LaNiO₃ (R3̄c)
functional: HSE06
calculated energy gap: 0.00 eV
measured: band gap = 0 eV (a metal, no gap)